## Ti4Au4AlTl3 (P-43m)
HSE06 results
ρ: 10.96 g/cm3
average nearest-neighbor distance: 2.667 Å
unit-cell edge length a: 6.261 Å
average distance between Al and its 4 nearest neighbours: 2.574 Å
average distance between Tl and its 4 nearest neighbours: 2.760 Å

## Sb4As2S3Se6 (#2)
r2SCAN+D3(BJ) results
ρ: 5.300 g/cm3
average nearest-neighbor distance: 2.605 Å
unit-cell edge length a: 6.763 Å
length of lattice vector b: 6.767 Å
lattice parameter c: 9.790 Å
average distance between Sb and its 6 nearest neighbours: 2.817 Å

## ZnGa2Po3Te (#8)
PBEsol results
ρ: 7.212 g/cm3
average nearest-neighbor distance: 2.684 Å
unit-cell edge length a: 8.579 Å
length of lattice vector b: 8.489 Å
lattice parameter c: 7.404 Å
∠(a, c) of the conventional cell: 125.0 degrees

## In2Sb2Te5S (#8)
r2SCAN+D3(BJ) results
ρ: 6.153 g/cm3
average nearest-neighbor distance: 2.860 Å
unit-cell edge length a: 21.59 Å
length of lattice vector b: 4.193 Å
lattice parameter c: 7.221 Å
∠(a, c) of the conventional cell: 109.3 degrees

## YScPt2Ag2 (#6)
r2SCAN results
ρ: 10.64 g/cm3
average nearest-neighbor distance: 2.792 Å
average distance between Y and its 11 nearest neighbours: 3.043 Å
average distance between Sc and its 11 nearest neighbours: 3.033 Å

## Pd3Cu2 (I4/mmm)
r2SCAN results
ρ: 10.90 g/cm3
average nearest-neighbor distance: 2.612 Å
average distance between Pd and its 12 nearest neighbours: 2.699 Å

## NbV3Mo2Si2 (Pmm2)
r2SCAN results
ρ: 7.303 g/cm3
average nearest-neighbor distance: 2.467 Å
unit-cell edge length a: 4.791 Å
length of lattice vector b: 4.894 Å
lattice parameter c: 4.789 Å
average distance between V and its 14 nearest neighbours: 2.803 Å

## Co2NiPtCu6 (#6)
r2SCAN results
ρ: 10.64 g/cm3
average nearest-neighbor distance: 2.511 Å
unit-cell edge length a: 4.348 Å
length of lattice vector b: 2.570 Å
lattice parameter c: 10.59 Å
∠(a, c) of the conventional cell: 96.94 degrees

## CsK2Cr3Te6 (#12)
r2SCAN results
ρ: 5.062 g/cm3
average nearest-neighbor distance: 2.975 Å
unit-cell edge length a: 7.234 Å
length of lattice vector b: 12.53 Å
lattice parameter c: 8.549 Å
∠(a, c) of the conventional cell: 106.4 degrees

## CoNi3Au2Cu2N2 (#69)
r2SCAN results
ρ: 11.50 g/cm3
average nearest-neighbor distance: 2.061 Å
unit-cell edge length a: 7.491 Å
length of lattice vector b: 7.625 Å
lattice parameter c: 7.928 Å
average distance between Ni and its 2 nearest neighbours: 1.896 Å

## CoRh3Cu4Al8 (#44)
r2SCAN results
ρ: 6.727 g/cm3
average nearest-neighbor distance: 2.516 Å
unit-cell edge length a: 5.052 Å
length of lattice vector b: 8.017 Å
lattice parameter c: 10.21 Å
average distance between Rh and its 14 nearest neighbours: 2.740 Å

## Ir5RhCo10 (#21)
r2SCAN results
ρ: 13.79 g/cm3
average nearest-neighbor distance: 2.559 Å
unit-cell edge length a: 5.183 Å
length of lattice vector b: 14.82 Å
lattice parameter c: 5.183 Å
average distance between Rh and its 12 nearest neighbours: 2.632 Å

## BaMgIn3 (#119)
r2SCAN results
ρ: 5.697 g/cm3
average nearest-neighbor distance: 3.080 Å
average distance between Ba and its 16 nearest neighbours: 3.842 Å

## KNa3Cu4S4 (#12)
HSE06 results
ρ: 3.525 g/cm3
average nearest-neighbor distance: 2.546 Å
unit-cell edge length a: 18.32 Å
length of lattice vector b: 3.956 Å
lattice parameter c: 6.869 Å
∠(a, c) of the conventional cell: 111.8 degrees

## Sr3PbSb2O (#107)
r2SCAN results
ρ: 5.785 g/cm3
average nearest-neighbor distance: 2.755 Å
unit-cell edge length a: 4.952 Å
lattice parameter c: 17.08 Å
mean nearest-neighbour distance of Sr: 2.499 Å
mean nearest-neighbour distance of Pb: 3.011 Å

## Mg2ZnHg7S6Se4 (#5)
HSE06 results
ρ: 6.461 g/cm3
average nearest-neighbor distance: 2.520 Å
unit-cell edge length a: 5.934 Å
length of lattice vector b: 29.59 Å
lattice parameter c: 5.933 Å
∠(a, c) of the conventional cell: 90.00 degrees

## Pd3PtZnCd (#139)
r2SCAN results
ρ: 12.52 g/cm3
average nearest-neighbor distance: 2.717 Å
unit-cell edge length a: 4.073 Å
lattice parameter c: 22.13 Å
average distance between Zn and its 12 nearest neighbours: 2.777 Å
average distance between Cd and its 12 nearest neighbours: 2.777 Å

## Sc6PtS2 (P-62m)
PBEsol results
ρ: 5.313 g/cm3
average nearest-neighbor distance: 2.726 Å
unit-cell edge length a: 7.264 Å
lattice parameter c: 3.618 Å
average distance between S and its 9 nearest neighbours: 2.803 Å

## orthorhombic MnCoGe
r2SCAN results
ρ: 7.951 g/cm3
average nearest-neighbor distance: 2.403 Å
unit-cell edge length a: 5.910 Å
length of lattice vector b: 3.825 Å
lattice parameter c: 6.893 Å
average distance between Ge and its 9 nearest neighbours: 2.486 Å
lab value: a = 5.919, b = 3.813, c = 7.062 Å (1.2 K, neutron powder diffraction, on the paper's own axes)

## La2Ir2RuNi (#12)
r2SCAN results
ρ: 12.45 g/cm3
average nearest-neighbor distance: 2.788 Å
unit-cell edge length a: 9.045 Å
length of lattice vector b: 5.485 Å
lattice parameter c: 5.328 Å
∠(a, c) of the conventional cell: 124.0 degrees

## YLu2Au5 (Amm2)
PBEsol results
ρ: 14.21 g/cm3
average nearest-neighbor distance: 2.872 Å
unit-cell edge length a: 3.648 Å
length of lattice vector b: 12.65 Å
lattice parameter c: 7.213 Å
average distance between Y and its 8 nearest neighbours: 2.999 Å

## HfSn2S2TeSe3 (#8)
rev-vdW-DF2 results
ρ: 5.983 g/cm3
average nearest-neighbor distance: 2.664 Å
unit-cell edge length a: 14.11 Å
length of lattice vector b: 3.745 Å
lattice parameter c: 9.153 Å
∠(a, c) of the conventional cell: 104.3 degrees

## Hf6Ga2N (#164)
r2SCAN results
ρ: 12.50 g/cm3
average nearest-neighbor distance: 2.392 Å
unit-cell edge length a: 6.123 Å
lattice parameter c: 5.009 Å
average distance between Ga and its 12 nearest neighbours: 3.055 Å

## Ta2Ti3WRu6 (#71)
r2SCAN results
ρ: 11.98 g/cm3
average nearest-neighbor distance: 2.635 Å
unit-cell edge length a: 4.307 Å
length of lattice vector b: 6.448 Å
lattice parameter c: 12.94 Å
average distance between Ta and its 8 nearest neighbours: 2.663 Å